Compound  Symmetry  System  observed  Functional  Result
La2Ti2SiO9  P21/c  -  La2Ti2SiO9 (C2/m): volume = 12.42 Å³/atom (diffraction)  r²SCAN  volume 13 Å³/atom
1T-zirconium diselenide  P$\bar{3}$m1  -  -  rev-vdW-DF2  volume 25 Å³/atom
Hg2SiS4  I-42m  (100) surface  -  r2SCAN+rVV10  surface energy 0.3 J/m2
Ba2CuO2Br  R-3m  -  -  r²SCAN  net magnetic moment 0.0 μB/atom